Computed values

K3V5O14 (space group P31m) / a fit to the RPA's screening (on r2SCAN's bands) / range-separation parameter μ: 1.28 Å⁻¹
Sc2OS (space group P63/mmc) / r2SCAN+rVV10 / width of the transparency window above the lowest plasmon: 0.00 eV / photon-energy span of the hyperbolic band: 0.00 eV / chroma C*: 7 / CIE L*: 84 / colour coordinate a*: -2 / CIE b*: 6
Li2Ta2TeSe3 (space group P3m1), temperature: 300 / DFT (r2SCAN) / κL along c at room temperature (r2SCAN-BTE): 1.31 W/(m·K)
Cr3O8 (space group Cmmm) / r2SCAN, with independent particles / film k at 365 nm: 2.15 / refractive index n of the film at 365 nm: 1.42
Y8Pt8O27 (space group Pmm2), (021) surface / DFT (r2SCAN) (remark: may be polar) / surface formation energy: 1.63 J/m^2
Li2Y2MgHfZr3N8 (space group P3m1) / DFT (PBEsol) / magnetization M: 0.00 Bohr magnetons per atom
PF3 (space group P213) / BSE on r2SCAN / linear dichroism in P K-edge XAS: 0.00 Mb / BSE depth of the lowest-energy P K-edge XAS peak below the CBM: 7.1 eV
antiperovskite Nd3InN (space group Pm-3m) / DFT (r2SCAN) / mean atomic volume: 25.4 Å³/atom; vs observed: volume = 24.70 Å³/atom (diffraction)
chalcopyrite CuInS2 (space group I-42d) / hybrid DFT (HSE06) / ΔEf: -0.64 eV/atom; vs observed: formation enthalpy = -221.7 kJ/mol
InTe2 (space group P-3m1) / r2SCAN+rVV10 / computed band gap Eg: 0.00 eV
K3As4OBr2Cl4F7 (space group P1) / hybrid DFT (HSE06) (remark: without LO-TO splitting) / ω_max(Γ): 785 cm^-1
GaHfNbO6 (space group Pc) / hybrid DFT (HSE06) / computed direct band gap: 4.80 eV / density: 7.30 g/cm^3 / E_hull (compound itself excluded from the hull): 35 meV per atom
HfNb3O6 (space group R-3), temperature: 300, grain: 50, mass of: Hf, mass: 48.0 / Boltzmann equation in r2SCAN, with Hf's mass set to 48 / direction-averaged κL (50 nm grains, 300 K, r²SCAN phonon BTE, one element's mass changed): 4.70 W/(m·K)
rhombohedral AgBiSe2 / hybrid DFT (HSE06) / electron complexity factor (HSE06): 1.3 / effective mass m* of electrons along the axis of smallest mass from the HSE06 hybrid functional: 0.19 m_e / largest principal electron effective mass (HSE06): 0.94 m_e / smallest HSE06-calculated vertical energy difference between the electron band and the next band near the CB edge: 1.5 eV / assured n-type complexity factor calculated with the HSE06 hybrid functional: 1.2 / assured electron density-of-states effective mass (HSE06): 0.30 m_e
cubic SnTe / r2SCAN+rVV10 / mean atomic volume: 31.7 Å³/atom; vs observed: volume = 31.45 Å³/atom (diffraction)
TaV2C3 (space group P-3m1) / DFT (r2SCAN) / rigidity modulus: 217 GPa / elastic modulus: 524 GPa